Computed values

Calculations on Ba1 O3 Sn2(1 1 0) (C2/c, No. 15) (15.0 Å film) with r2SCAN yield an electron affinity (EA) of 3.29 eV. With HSE12s, we obtain for an atomically thin sheet of Sb2 Se1 Te2 (P2₁/m, No. 11) (3 layers) a calculated energy gap of 0.69 eV. Experiment gives bulk Sb2 Se1 Te2 (alloy, R-3m) a band gap of 0.42 eV (98 K, FTIR).